Simulation summary

## trigonal Se [P3121, No. 152]
PBE results
remark: doubtful: the k-mesh, or the interpolation on it, may be too coarse
lattice constant a: 4.594 angstrom
length of lattice vector c: 5.032 angstrom
measured: a = 4.366, c = 4.959 Å (hexagonal, 298 K)

## trigonal Te [P3121, No. 152]
PBE+D3(BJ) results
lattice constant a: 4.312 angstrom
length of lattice vector c: 5.978 angstrom
measured: a = 4.457, c = 5.927 Å (hexagonal)

## zinc blende InAs
LDA results
lattice constant a: 6.015 angstrom
measured: a = 6.058 Å (cubic)

## face-centered cubic Ru
PBEsol results
lattice constant a: 3.771 angstrom
density: 12.52 g/cm³
average nearest-neighbour interatomic distance: 2.666 angstrom
shortest interatomic distance d_min: 2.666 angstrom
measured: Ru (hcp, P63/mmc): density = 12.3 g/cm³ (300 K)

## AlGa2As3 [P3m1, No. 156]
PBEsol results
lattice constant a: 4.023 angstrom
length of lattice vector c: 9.849 angstrom
density: 4.706 g/cm³
average nearest-neighbour interatomic distance: 2.461 angstrom
shortest interatomic distance d_min: 2.459 angstrom

## Ga2Sr [P6/mmm, No. 191], Ca_{Sr}, 1 out of 8
PBEsol results
lattice constant a: 4.298 angstrom
length of lattice vector c: 4.696 angstrom
avg. dopant–NN distance (12 neighbors): 3.393 angstrom
relative change in volume per atom: -1.203 %

## GaIn3Se3S [P3m1, No. 156], I_{Se} (site 1 of 3), 1 out of 12
PBE+D3(BJ) results
lattice constant a: 3.944 angstrom
length of lattice vector c: 16.60 angstrom
avg. dopant–NN distance (3 neighbors): 2.961 angstrom
relative change in volume per atom: 1.437 %

## AuRb3O2 [R-3c, No. 167]
PBE results
lattice constant a: 8.344 angstrom
length of lattice vector c: 15.71 angstrom

## GeSi5 [P-3m1, No. 164], As_{Ge}, 1 out of 8
PBE results
lattice constant a: 3.909 angstrom
length of lattice vector c: 19.02 angstrom
avg. dopant–NN distance (4 neighbors): 2.449 angstrom
relative change in volume per atom: -0.209 %

## InGaO3 [R32]
PBEsol results
lattice constant a: 5.284 angstrom
length of lattice vector c: 13.92 angstrom
density: 6.886 g/cm³
average nearest-neighbour interatomic distance: 2.031 angstrom
Ga–neighbour distance averaged over the 6 closest atoms: 2.028 angstrom

## α-MnAs [P63/mmc]
PBE results
lattice constant a: 3.651 angstrom
length of lattice vector c: 5.500 angstrom
density: 6.790 g/cm³
average nearest-neighbour interatomic distance: 2.517 angstrom
As–neighbour distance averaged over the 6 closest atoms: 2.517 angstrom
measured: a = 3.724, c = 5.706 Å (α, NiAs type), density = 6.18 g/cm³

## Ti3WSi8 [C2]
PBEsol results
lattice constant a: 3.497 angstrom
lattice constant b: 13.39 angstrom
length of lattice vector c: 7.111 angstrom

## SnGe6Si [P3m1, No. 156], Al_{Sn}, 1 out of 4
r²SCAN results
lattice constant a: 4.028 angstrom
length of lattice vector c: 13.38 angstrom
avg. dopant–NN distance (4 neighbors): 2.448 angstrom
relative change in volume per atom: -1.587 %

## TiOCl [Pmmn, No. 59]
PBE+D3(BJ) results
lattice constant a: 3.232 angstrom
lattice constant b: 3.994 angstrom
length of lattice vector c: 7.424 angstrom
density: 3.442 g/cm³
average nearest-neighbour interatomic distance: 2.134 angstrom
mean interlayer spacing ⟨d⟩: 7.424 angstrom
measured: a = 3.361, b = 3.786, c = 8.045 Å (diffraction, on the paper's own axes), density = 3.14 g/cm³ (orthorhombic)

## AlRu2Ti [P4/mmm, No. 123], Ag_{Ru}, with 6.25% silver
PBEsol results
lattice constant a: 3.027 angstrom
length of lattice vector c: 6.015 angstrom
avg. dopant–NN distance (8 neighbors): 2.694 angstrom
relative change in volume per atom: 0.834 %

## InSc4N5 [I4/m, No. 87], Al_{Sc}, 1 out of 12
PBE results
lattice constant a: 7.178 angstrom
length of lattice vector c: 4.526 angstrom
avg. dopant–NN distance (6 neighbors): 2.177 angstrom
relative change in volume per atom: -1.528 %

## TiZrHfSe6 [P3m1, No. 156], Nb_{Hf}, 1 out of 4
PBE+D3(BJ) results
lattice constant a: 3.621 angstrom
length of lattice vector c: 17.90 angstrom
avg. dopant–NN distance (6 neighbors): 2.617 angstrom
relative change in volume per atom: -1.583 %

## chalcopyrite AlCuS2
PBEsol results
lattice constant a: 5.258 angstrom
length of lattice vector c: 10.46 angstrom
density: 3.552 g/cm³
average nearest-neighbour interatomic distance: 2.269 angstrom
Al–neighbour distance averaged over the 4 closest atoms: 2.266 angstrom
measured: a = 5.323 Å, density = 3.45 g/cm³

## hexagonal diamond Si [P63/mmc, No. 194]
PBE results
lattice constant a: 3.855 angstrom
length of lattice vector c: 6.371 angstrom
density: 2.275 g/cm³
average nearest-neighbour interatomic distance: 2.366 angstrom
closest contact distance among atoms other than hydrogen: 2.366 angstrom
measured: a = 3.8, c = 6.28 Å (Si(IV), hexagonal hP4, 293 K, metastable phase); Si (diamond, Fd-3m): density = 2.34 g/cm³ (theoretical (fully dense))

## PtCoSi2 [Pmn21, No. 31], Ag_{Pt}, 1 out of 8
PBEsol results
lattice constant a: 3.424 angstrom
lattice constant b: 5.267 angstrom
length of lattice vector c: 5.868 angstrom
avg. dopant–NN distance (10 neighbors): 2.595 angstrom
relative change in volume per atom: 0.414 %

## rock salt LaAs [Fm-3m, No. 225], Ca_{La}, with 12.5% calcium
PBE results
lattice constant a: 6.179 angstrom
avg. dopant–NN distance (6 neighbors): 3.095 angstrom
relative change in volume per atom: -0.735 %

## Ga3Pd7 [C2/m, No. 12], In_{Pd} (site 4 of 4), with 7.14% indium
r²SCAN results
lattice constant a: 13.70 angstrom
lattice constant b: 4.141 angstrom
length of lattice vector c: 5.448 angstrom
avg. dopant–NN distance (13 neighbors): 2.855 angstrom
relative change in volume per atom: 1.783 %

## PdWSi [Pnma, No. 62]
PBE results
lattice constant a: 6.519 angstrom
lattice constant b: 3.640 angstrom
length of lattice vector c: 7.472 angstrom
density: 11.93 g/cm³
average nearest-neighbour interatomic distance: 2.449 angstrom
shortest interatomic distance d_min: 2.356 angstrom

## AlGa3O6 [R3, No. 146], Pb_{Al}, 1 out of 4
PBE results
lattice constant a: 5.086 angstrom
length of lattice vector c: 13.71 angstrom
avg. dopant–NN distance (6 neighbors): 2.277 angstrom
relative change in volume per atom: 4.988 %

## TiSrBaO4 [I4mm, No. 107]
PBEsol results
lattice constant a: 3.939 angstrom
length of lattice vector c: 12.95 angstrom

## ZnMgO2 [P3m1, No. 156], Ni_{Zn}, 1 out of 9
r²SCAN results
lattice constant a: 3.266 angstrom
length of lattice vector c: 5.109 angstrom
avg. dopant–NN distance (4 neighbors): 1.975 angstrom
relative change in volume per atom: -0.178 %

## SnSi2Ge3 [I-4m2, No. 119]
PBEsol results
lattice constant a: 4.053 angstrom
length of lattice vector c: 17.22 angstrom

## Al2Ga3P4As [R3m, No. 160]
PBE results
lattice constant a: 3.926 angstrom
length of lattice vector c: 48.09 angstrom
density: 3.584 g/cm³
average nearest-neighbour interatomic distance: 2.393 angstrom
shortest interatomic distance d_min: 2.384 angstrom

## Mo4S3Se3Te2 [P3m1, No. 156]
PBE+D3(BJ) results
lattice constant a: 3.275 angstrom
length of lattice vector c: 25.45 angstrom

## CrO3 [Ama2, No. 40]
r²SCAN+D3(BJ) results
lattice constant a: 5.722 angstrom
lattice constant b: 8.303 angstrom
length of lattice vector c: 4.688 angstrom
measured: a = 5.743, b = 8.557, c = 4.789 Å (diffraction, on the paper's own axes)

## AuBr [P42/ncm], Zn substituting for Au, under -1.6% of biaxial strain in the (001) plane, 1 in 16
PBE+D3(BJ) results
lattice constant a: 4.138 angstrom
length of lattice vector c: 12.70 angstrom
avg. dopant–NN distance (2 neighbors): 2.705 angstrom
relative change in volume per atom: 0.827 %

## AlInN2 [P3m1, No. 156]
PBEsol results
lattice constant a: 3.307 angstrom
length of lattice vector c: 5.449 angstrom
density: 5.464 g/cm³
average nearest-neighbour interatomic distance: 1.953 angstrom
shortest interatomic distance d_min: 1.866 angstrom